First-principles data

| Compound | Space group | Case | Theory | Remark | Result | experimental value |
|---|---|---|---|---|---|---|
| V5Si | Cmmm | (100) surface, 4.1 Å film | r²SCAN+D3(BJ) | - | vacuum work function 4.6 eV | - |
| Sc4NS | C2/m | (010) surface, 8.4 Å film | LDA | doubtful: it includes the strain energy of another functional's geometry | surface energy σ 1.7 J/m2 | - |
| Chevrel phase CaMo₆S₈ | - | Cl_{S} center (next to 1 Ca and 3 Mo), 1 in every 16 substituted | PBEsol | - | ΔE_sub -0.1 eV | - |
| orthorhombic Co1 Ni2 Pt3(0 1 0) | Cmmm, orthorhombic | 11.4 Å thin film | PBEsol | - | mean nearest-neighbor separation 2.566 angstrom; geometric slab thickness excluding atomic radii 9.434 angstrom; shortest interatomic distance 2.546 angstrom | - |
| tetragonal Pb3 Se3 Sn1 Te1(1 1 0) | P4mm, tetragonal | 6.3 Å thin film | PET-OMat-S (machine-learned potential) | - | surface energy σ 0.1 J/m2 | - |
| orthorhombic Co2 Fe1 Ni5 | Cmmm, orthorhombic | - | PET-OMat-S (machine-learned potential) | - | V/N 11 Å³/atom | - |
| tetragonal Ag4 La1 Mg8 | I4/mmm, tetragonal | - | PBEsol+D3(BJ) | - | N(E) within ~0.4 eV of E_F 0.525 states/eV per atom | - |
| orthorhombic O7 Rh1 Y3 | C222₁, orthorhombic | - | SevenNet-l3i5 (machine-learned potential) | - | formation energy -2.6 eV atom⁻¹ | - |
| hexagonal Al1 Pt2 Y1(101̄0) | P6₃/mmc, hexagonal | 11.2 Å thin film | r2SCAN | - | vacuum work function 3.7 eV | - |
| CaGeO3 | I4/mcm | - | HSE06 | - | formation energy -2.3 eV atom⁻¹ | CaGeO3 (P-1): formation enthalpy -1280 kJ/mol (298 K, thermochemical tables) |
| chalcopyrite CuBSe2 | I-42d | (110) surface, 7.4 Å film | LDA | - | electron affinity (EA) 4.1 eV | - |
| trigonal Ga1 Ge1 O3 | P3̄1m, trigonal | Al_{Ga} center, 1 in every 6 substituted | LDA | - | calculated widest band gap in the vicinity of the Fermi level 2.498 eV; calculated HOMO-LUMO energy gap ΔE_HL 2.498 eV | - |
| monoclinic Au1 Ni1 Y1(0 0 1) | P2₁/c, monoclinic | 13.7 Å thin film | r2SCAN | - | surface energy σ 1.5 J/m2 | - |
| Sr3NiAg | P-1 | neutral B interstitial, 30-atom cell | vdW-DF2 | - | N(E) within ~0.4 eV of E_F 0.793 states/eV per atom | - |
| tetragonal Au5 Cu4 | I4/mmm, tetragonal | - | PBEsol | without LO-TO splitting | highest-frequency Γ mode without LO–TO splitting 181 cm⁻¹ | - |
| orthorhombic Co1 P1 Sc1(0 1 0) | Pnma, orthorhombic | 9.3 Å thin film | r2SCAN | - | N(E) within ~0.2 eV of E_F 0.644 states/eV per atom | - |
| monoclinic Rb2 Se4 Sn2 Sr1 | C2/m, monoclinic | - | r2SCAN | - | formation energy -1.2 eV atom⁻¹ | - |
| monoclinic ordered In₀.₅Ga₀.₁₂₅Al₀.₃₇₅P | Cm, monoclinic | P_{In} (q = 0) center (site 2 of 3), 32-site supercell | r2SCAN | - | average nearest-neighbor outward relaxation at the defect site -0.100 angstrom; maximum atomic displacement in the host lattice 0.335 angstrom | - |
| monoclinic Li1 S1 Se1 Tl1 | C2, monoclinic | Te_{S} center, 1 in every 10 substituted | DD-RSH-CAM | - | calculated widest band gap in the vicinity of the Fermi level 2.043 eV; calculated HOMO-LUMO energy gap ΔE_HL 2.043 eV | - |
| tetragonal As1 S3 Sc4 | I4/mmm, tetragonal | Vac_{S} (q = 0) center (site 1 of 2), 32-site supercell | r2SCAN | - | N(E) within ~0.4 eV of E_F 0.496 states/eV per atom | - |
| tetragonal Fe7 Si1(1 0 0) | I4/mmm, tetragonal | 7.9 Å thin film | r2SCAN | doubtful: it includes the strain energy of another functional's geometry | surface energy σ 2.3 J/m2 | - |
| Cu3Au-type MnPd₃ | - | - | LDA | - | N(E) within ~0.2 eV of E_F 1.158 states/eV per atom; degree of spin polarisation around E_F 12.98 %; maximum spin magnetic moment on a single atom 3.712 μ_B | MnPd3 (I4/mmm): ordered moment 4 μB (for Mn, give or take 0.2, by neutron diffraction, on a polycrystal) |
| monoclinic S2 Sc4 Zn1 | P2₁/m, monoclinic | Cl_{S} center, 1 in every 8 substituted | r2SCAN | - | ΔE_sub 1.4 eV | - |
| cubic Al4 La1 Sc1 | F4̄3m, cubic | - | HSE06 | - | N(E) within ~0.4 eV of E_F 0.466 states/eV per atom | - |
| wurtz-stannite Ag₂CdSiS₄ | - | Sb_{Si} center, 1 in every 4 substituted | r2SCAN | - | a-axis length 7.736 angstrom; unit-cell edge length b 7.051 angstrom; cell parameter along the c axis 6.710 angstrom; average distance from the impurity site to the 4 nearest atoms 2.496 angstrom; change in cell volume per atom 2.813 % | - |
| tetragonal Mo1 O6 V2(0 0 1) | P4₂/mnm, tetragonal | 8.2 Å thin film | HSE06 | - | N(E) within ~0.2 eV of E_F 0.361 states/eV per atom | - |
| monoclinic Cu2 F6 La1(1 1 0) | C2/m, monoclinic | 14.7 Å thin film | HSE06 | - | maximum spin magnetic moment on a single atom 0.519 μ_B | - |
| orthorhombic Fe3 Mn1 Ni1 | Fmm2, orthorhombic | - | PBEsol | - | N(E) within ~0.4 eV of E_F 1.234 states/eV per atom; degree of spin polarisation around E_F 16.16 %; maximum spin magnetic moment on a single atom 2.309 μ_B | - |
| tetragonal ordered MgSn₀.₅Si₀.₅As₂(1 0 0) | I4̄, tetragonal | 15.0 Å thin film | HSE06 | - | surface energy σ 0.8 J/m2 | - |
| rhombohedral Fe7 V6(101̄1) | R3̄m, rhombohedral | 7.8 Å thin film | PBEsol | doubtful | calculated band gap 0.0 eV | - |
| wolframite-type InVO₄ | - | Sb_{In} center, 1 in every 4 substituted | TM | doubtful: it includes the strain energy of another functional's geometry | ΔE_sub 1.1 eV | - |
| Rb2Hg2SnI4 | I4/mmm | - | HSE06 | - | calculated direct band gap 1.215 eV | - |